Within HSE, orthorhombic Cs$_{3}$SbO$_{4}$ (Pnma) is found to have a theoretical minimum vertical gap between the valence and conduction bands of 4.57 eV.
tetragonal Sr$_{3}$Al$_{2}$O$_{5}$Te (P4/mmm) was studied in r²SCAN, where its density equals 5.24 g/cm^3, its formation energy ΔE$_{cp}$ relative to the most competing phases equals 88 meV/atom and its E$_{coh}$ per atom equals 5.59 eV/atom.
Within r²SCAN, tetragonal Hf$_{2}$N$_{2}$Te (P4$_{2}$/mmc) is found to have a shear modulus of 48 GPa and an E of 126 GPa.
monoclinic LiCu$_{3}$ZnSi$_{2}$S$_{7}$ (Cc) was studied in HSE, where its average volume per atom equals 18 Å³ per atom.
K2MgBeP2 (Ibam) was studied in HSE, where its theoretical electronic band gap equals 2.4 eV.
orthorhombic MgBe$_{2}$F$_{6}$ (Ibam) was studied in a hybrid's calculation of manganese's light (HSE06 ΔSCF on r²SCAN+U's structure, scaled to measurement), where its Mn²⁺ emission energy equals 2.55 eV.
Within r²SCAN, the (10-11) face of rhombohedral Ni$_{3}$CoTe$_{8}$ (R-3m) (spin polarization neglected) is found to have a surface energy σ of 0.5 J m⁻².
hexagonal Ho$_{3}$CuSiSe$_{7}$ (P6$_{3}$) was studied in the study of doping limits (r²SCAN, against HSE06's band edges), where its p-type doping limit above the VBM equals 0.34 eV, its n-type doping limit below the conduction band minimum equals 0.95 eV and its lesser of the p-type doping limit above E$_{V}$ and the n-type doping limit below E$_{C}$ equals 0.34 eV.
Na2Sr4Zn5Si5 (R3m) was studied in r²SCAN+rVV10, where its density equals 3.92 g/cm^3, its formation energy ΔE$_{cp}$ relative to the most competing phases equals 7 meV/atom, its E$_{coh}$ per atom equals 3.07 eV/atom and its density of states at the Fermi energy equals 0.16 per eV per atom.
Within r²SCAN, tetragonal PdPtSi (I-4m2) is found to have a density of 11.88 g/cm^3, a formation energy ΔE$_{cp}$ relative to the most competing phases of 30 meV/atom, an E$_{coh}$ per atom of 5.53 eV/atom and a density of states at the Fermi energy of 0.31 per eV per atom.
Within r²SCAN, tetragonal Ti$_{3}$NbC$_{4}$ (I4/mmm) is found to have a formation enthalpy of -0.9 eV/atom.
Within r²SCAN+rVV10, tetragonal ZnGa$_{2}$SiAs$_{4}$ (P-42m) is found to have a B$_{0}$ of 77 GPa.
The (001) surface of Cd4Te3Se (I-42m) was studied in r²SCAN, where its surface energy σ equals 0.4 J m⁻².
Within the study of doping limits (r²SCAN+rVV10, against HSE06's band edges), tetragonal MgBeSe$_{2}$ (I-42d) is found to have a p-type doping limit above the VBM of -0.12 eV and an n-type doping limit below the conduction band minimum of 0.39 eV.
hexagonal BaAuSb (P6$_{3}$/mmc) was studied in r²SCAN+rVV10, where its density equals 8.24 g/cm^3, its formation energy ΔE$_{cp}$ relative to the most competing phases equals -127 meV/atom, its E$_{coh}$ per atom equals 4.01 eV/atom and its density of states at the Fermi energy equals 0.03 per eV per atom.
ZnPt2Ru3O12 (Cmm2) was studied in r²SCAN, where its B$_{0}$ equals 237 GPa.